Computed values

Crystal	Symmetry	Case	experiment	Functional	Remark	Result
CaSc2ZrO6	P2_1/c, monoclinic	(010) face, 10.3 Å thick film	-	DFT (PBEsol)	-	electron affinity 3.44 eV
WMoGeSi3	P4mm, tetragonal	(110) face, 4.6 Å thick film	-	DFT (PBEsol)	-	vacuum work function 4.55 eV
WVS3Se	P3m1, trigonal	-	-	DFT (PBEsol)	-	electronic DOS in a window of about ±0.4 eV centered on the Fermi energy 0.282 states/eV per atom; spin polarisation in the vicinity of the Fermi level -15.41 %; maximum local spin moment 0.650 μB
Ta2NbVN4	P3m1, trigonal	-	-	PET-MAD-S 1.6 (machine-learned potential)	-	G_VRH 178.9 GPa; modulus of elasticity (Hill average) 440.7 GPa; stiffness matrix element C11 518.5 GPa; stiffness matrix element C12 195.5 GPa; stiffness matrix element C13 104.3 GPa; stiffness matrix element C33 618.8 GPa
TiC (titanium(IV) carbide)	-	(001) thin film, ca. 11 Å thick	-	DFT (PBEsol)	-	vacuum work function 4.67 eV
HfZrCN	P3m1	(11-20) surface, 4.8 Å film	-	PET-MAD-S 1.6 (machine-learned potential)	-	specific surface energy 3.02 J/m2
SnGeSeTe	R3m, rhombohedral	-	-	r2SCAN+rVV10	doubtful: the gap is so narrow that the bands may be inverted	orientationally averaged effective hole mass (harmonic average) 0.080 m₀
β-trisilicon tetranitride	-	O substitutional on N (O_N) (site 2 of 2), site fraction 1/16	-	PBE+D3(BJ)	doubtful	net spin magnetisation per cell 0.107 μB; maximum local spin moment 0.010 μB
SnSi2	P-3m1, trigonal	-	-	HSE06 hybrid DFT	-	calculated Eg (direct) 0.582 eV
Cu3Au-type NiPt3	-	Zn substitutional on Pt (Zn_Pt), doped with 4.17% zinc	-	DFT (PBEsol)	doubtful	net spin magnetisation per cell 8.821 μB
GaS (gallium monosulfide)	R-3m, rhombohedral	In substitutional on Ga (In_Ga), site fraction 1/14	GaS (3-layer polytype, R-3m): band gap = 2.55 eV (film, room-temperature photoluminescence)	HSE06@PBE	-	calculated maximum bandgap in the neighbourhood of the Fermi energy 2.197 eV; calculated occupied-unoccupied gap 2.197 eV
rutile germanium(IV) oxide	-	Sb substitutional on Ge (Sb_Ge), site fraction 1/8	-	DFT-LDA	doubtful: it includes the strain energy of another functional's geometry	energy of substitution 2.73 eV
AlIn3Ga2Sb6	P1	-	-	r2SCAN meta-GGA	-	crystal density 5.367 g cm⁻³; mean NN distance 2.700 Å; lattice parameter a 7.753 Å; cell length b 7.753 Å; c-axis length 8.619 Å; In–neighbour distance averaged over the 4 closest atoms 2.825 Å
Ta3Cu	Pm-3m, cubic	(111) face, 4.6 Å thick film	-	DFT (PBE)	-	electronic DOS in a window of about ±0.2 eV centered on the Fermi energy 1.369 states/eV per atom
Al8As7Bi	Pmm2, orthorhombic	-	-	HSE06@PBE	-	calculated maximum bandgap in the neighbourhood of the Fermi energy 1.152 eV; calculated occupied-unoccupied gap 1.152 eV
NaBiAsBr	R3m, rhombohedral	-	-	PBE+D3(BJ)	-	ΔHf -0.77 eV per atom
Ga3AlIn2N6	P31m	-	-	RPBE	-	calculated band gap 1.36 eV
cubic CsPbCl3	Pm-3m	-	-	r2SCAN meta-GGA	-	effective mass of electrons 0.28 m₀
HfNi4As2	P4_2/mnm, tetragonal	(001) face, 3.8 Å thick film	-	DFT (PBE)	-	specific surface energy 1.35 J/m2
AsPTe3	C2/m, monoclinic	-	-	HSE06@PBE	-	calculated band gap 0.56 eV
RbBa2PCl2	P-6m2, hexagonal	(11-20) face, 6.7 Å thick film	-	DFT (PBEsol)	-	specific surface energy 0.47 J/m2
NiAl (nickel monoaluminide)	R-3m, rhombohedral	-	-	DFT (PBE)	-	lattice parameter a 2.731 Å; c-axis length 11.71 Å
Sn2ZnO3	P2_1/m, monoclinic	2D slab, 1 layer thick	-	PBE+D3(BJ)	-	energy of cleavage 0.34 J/m2
Ba2RuSnO6	Fm-3m	-	-	DFT (PBE)	doubtful	electronic DOS in a window of about ±0.4 eV centered on the Fermi energy 0.372 states/eV per atom; spin polarisation in the vicinity of the Fermi level -69.79 %